First-principles data

ErIrGa intermetallic (Pnma, No. 62) by r²SCAN (remark: 4f levels left out) => calculated electronic band gap 0.00 eV
Be₈RuMg₇Si₁₆P₃₂ (P1, No. 1) by r²SCAN => crystallographic density Dx 2.49 g cm⁻³, energy relative to competing phases 88 meV/atom, cohesive energy of the solid 4.02 eV per atom
ordered Cu₃Sn₀.₅Ge₀.₅ (Pmm2, No. 25) by r²SCAN => crystallographic density Dx 8.99 g cm⁻³, energy relative to competing phases 35 meV/atom, cohesive energy of the solid 3.78 eV per atom, total density of states (TDOS) at EF 0.25 per eV per atom
NaTaN₂ (sodium tantalum nitride) (I4̄2d, No. 122), (101)-oriented surface by r²SCAN (remark: may be polar) => surface energy γ 1.80 J/m2
Be₇ZnAg₁₆Ge₈S₃₂ (I4̄, No. 82) by r²SCANh => formation energy -0.56 eV per atom
TbFe₈Al₄ intermetallic (I4/mmm, No. 139) by r²SCAN (remark: 4f moments left out) => net magnetization 1.45 μB per atom
CrBa₂₄Si₇O₄₀ (I4̄m2, No. 119) by r²SCAN0 => average volume per atom 16.6 A^3/atom
BaHf₇IrO₁₆ (barium hafnium iridium oxide) (P1, No. 1), (12̄0)-oriented surface by r²SCAN => surface energy γ 1.11 J/m2
ordered GeTe₀.₈₇₅Se₀.₁₂₅ (R3m, No. 160) by HSE06 => calculated electronic band gap 0.62 eV
AgInS2 (P-4m2) by r²SCAN+rVV10 => average volume per atom 24.2 A^3/atom [lab value: AgInS2 (R-3m): volume = 19.76 Å³/atom (diffraction)]
Zr₂GeTe(011̄2) surface (R3m, No. 160) by r²SCAN => surface energy γ 1.12 J/m2
BaPt₂O₆ (barium platinum oxide) (P3̄1m, No. 162) by r²SCAN+rVV10 => K0 100 GPa